First-principles data

## MgZnSi2O6 (R3)
GGA-PBE results
modulus of rigidity (Hill average): 94.48 GPa
E_VRH: 242.0 GPa
elastic constant C11: 410.5 GPa
elastic constant C12: 142.3 GPa

## tetragonal Si3GeSn2 (I-4m2, no. 119)
GGA-PBEsol results
modulus of rigidity (Hill average): 42.57 GPa
E_VRH: 105.3 GPa
elastic constant C11: 129.1 GPa
elastic constant C12: 23.68 GPa
elastic constant C13: 46.27 GPa

## PdAuSn8 (C222)
PET-MAD-S 1.6 (machine-learned potential) results
modulus of rigidity (Hill average): 19.01 GPa
E_VRH: 51.04 GPa

## orthorhombic TiSnS4 (Imma, no. 74)
LDA results
modulus of rigidity (Hill average): 27.12 GPa
E_VRH: 68.45 GPa
Poisson's ratio (Voigt–Reuss–Hill average): 0.262
polycrystalline longitudinal sound velocity: 4.580 km s⁻¹
aggregate shear-wave velocity V_S: 2.601 km s⁻¹
θ_D from elastic constants: 315.3 K

## Sc4O3S3 (R32)
SevenNet-l3i5 (machine-learned potential) results
modulus of rigidity (Hill average): 37.01 GPa
E_VRH: 98.98 GPa
elastic constant C11: 162.4 GPa
elastic constant C12: 104.5 GPa
elastic constant C13: 64.78 GPa
elastic constant C33: 134.3 GPa

## monoclinic GaAlAsSb (Cm, no. 8)
PET-OMat-S (machine-learned potential) results
modulus of rigidity (Hill average): 32.14 GPa
E_VRH: 80.36 GPa
Poisson's ratio (Voigt–Reuss–Hill average): 0.250
empirically estimated Vickers hardness: 4.853 GPa
polycrystalline longitudinal sound velocity: 4.603 km s⁻¹
aggregate shear-wave velocity V_S: 2.657 km s⁻¹

## orthorhombic CoPt2Cu (Pmmm, no. 47)
SevenNet-l3i5 (machine-learned potential) results
modulus of rigidity (Hill average): 70.77 GPa
E_VRH: 189.5 GPa
Poisson's ratio (Voigt–Reuss–Hill average): 0.339

## monoclinic SnGeSi4O12 (C2, no. 5)
SevenNet-l3i5 (machine-learned potential) results
modulus of rigidity (Hill average): 28.40 GPa
E_VRH: 66.32 GPa
frequency of the highest optical mode at Γ in the computed cell: 1081 cm-1
excess enthalpy over a mechanical mixture of C2 GeSi2O6 and C2 SnSi2O6: 4.404 meV atom⁻¹
Poisson's ratio (Voigt–Reuss–Hill average): 0.168
polycrystalline longitudinal sound velocity: 4.697 km s⁻¹

## trigonal Sn3CSi12 (P3m1, no. 156)
PET-OMat-S (machine-learned potential) results
modulus of rigidity (Hill average): 44.43 GPa
E_VRH: 112.1 GPa
elastic constant C11: 138.3 GPa
elastic constant C12: 57.02 GPa
elastic constant C13: 36.71 GPa
elastic constant C33: 167.6 GPa

## GaSb (gallium antimonide)
CHGNet 0.3.0 (machine-learned potential) results
modulus of rigidity (Hill average): 5.33 GPa
E_VRH: 15.23 GPa
elastic constant C11: 41.63 GPa
elastic constant C12: 33.30 GPa
elastic constant C44: 6.28 GPa
Poisson's ratio (Voigt–Reuss–Hill average): 0.430
observed: shear modulus = 34.2 GPa (isotropic average of measured elastic constants), Young's modulus = 85 GPa (polycrystal, 298 K), C11 = 88.39 GPa (298 K, ultrasonic wave velocities), C12 = 40.4 GPa (single crystal, 298 K, adiabatic), C44 = 43.22 GPa (cubic), Poisson's ratio = 0.3 (sphalerite)

## InAlP2 (Cm)
GFN1-xTB (tight binding) results
modulus of rigidity (Hill average): 30.42 GPa
E_VRH: 79.62 GPa
Poisson's ratio (Voigt–Reuss–Hill average): 0.309
empirically estimated Vickers hardness: 4.593 GPa
polycrystalline longitudinal sound velocity: 5.551 km s⁻¹
aggregate shear-wave velocity V_S: 2.920 km s⁻¹

## monoclinic CsRb3Ba4I12 (Pm, no. 6)
PET-MAD-S 1.6 (machine-learned potential) results
modulus of rigidity (Hill average): 5.97 GPa
E_VRH: 15.44 GPa
frequency of the highest optical mode at Γ in the computed cell: 125.5 cm-1
excess enthalpy over a mechanical mixture of Pnma CsBaI3 and Pnma RbBaI3: 0.329 meV atom⁻¹
Poisson's ratio (Voigt–Reuss–Hill average): 0.293
polycrystalline longitudinal sound velocity: 2.188 km s⁻¹

## RuNiSi2 (P21)
MACE-MPA-0 (machine-learned potential) results
modulus of rigidity (Hill average): 85.28 GPa
E_VRH: 223.9 GPa
Poisson's ratio (Voigt–Reuss–Hill average): 0.313
polycrystalline longitudinal sound velocity: 6.517 km s⁻¹
aggregate shear-wave velocity V_S: 3.403 km s⁻¹
θ_D from elastic constants: 492.8 K

## trigonal Ga5AlAs5Sb (P3m1, no. 156)
GGA-PBEsol results
remark: doubtful
modulus of rigidity (Hill average): 28.38 GPa
E_VRH: 74.35 GPa
elastic constant C11: 100.4 GPa
elastic constant C12: 60.06 GPa
elastic constant C13: 31.71 GPa
elastic constant C33: 139.8 GPa

## GaAs (gallium arsenide)
PET-OMat-S (machine-learned potential) results
modulus of rigidity (Hill average): 38.19 GPa
E_VRH: 94.25 GPa
elastic constant C11: 95.06 GPa
elastic constant C12: 41.03 GPa
elastic constant C44: 48.16 GPa
Poisson's ratio (Voigt–Reuss–Hill average): 0.234
observed: shear modulus = 46.6 GPa, Young's modulus = 119 GPa (single crystal), C11 = 118.1 GPa, C12 = 53.8 GPa (zinc blende, 300 K), C44 = 59.9 GPa (zincblende, single crystal, 77 K), Poisson's ratio = 0.25

## rhombohedral Ta2VB6 (R-3m, no. 166)
GGA-PBE results
modulus of rigidity (Hill average): 213.3 GPa
E_VRH: 515.3 GPa
frequency of the highest optical mode at Γ in the computed cell: 859.4 cm-1
excess enthalpy over a mechanical mixture of P6/mmm VB2 and P6/mmm TaB2: 9.721 meV atom⁻¹
Poisson's ratio (Voigt–Reuss–Hill average): 0.208
polycrystalline longitudinal sound velocity: 7.616 km s⁻¹